SnSi₇ in No. 160, neutral interstitial H, Sn-rich case, periodic cell with 32 atoms | PET-MAD-S 1.6 (machine-learned potential) | formation enthalpy 1.28 eV
HgAl₂Se₄ in No. 5 | DFT (PBEsol) | volume 25.4 Å³ per atom [expt.: HgAl2Se4 (I-4): volume 24.99 Å³/atom (diffraction)]
WSiC₂ in No. 160, (112̄0) surface plane, 6.2-Å-thick slab | PET-OMat-S (machine-learned potential) | specific surface energy 1.94 J/m^2
Mg₂SnSiN₄ in No. 82, neutral antisite Si on the Sn sublattice, 32-atom supercell | DFT (PBE) | average outward relaxation of the first-neighbor shell around the defect -0.278 Å | maximum host-atom displacement 0.283 Å
BiSbBr₆ in No. 146, Pb replacing Bi, substituted fraction x = 1/4 | PET-OMat-S+D3(BJ) (machine-learned potential) | energy of substitution 0.15 eV
HfZrSe₂Te₂ in No. 6, sheet, layer number N = 1 | rev-vdW-DF2 | electron work function 4.93 eV
MgZn₂O₃ in No. 44, (0 1 0) surface plane, 19.4-Å-thick slab | DFT (PBEsol) | specific surface energy 1.07 J/m^2
Pb₂SSe in No. 166, neutral antisite Se on the Pb sublattice, 28-atom supercell | DFT (PBE) | average outward relaxation of the first-neighbor shell around the defect 0.060 Å | maximum host-atom displacement 0.167 Å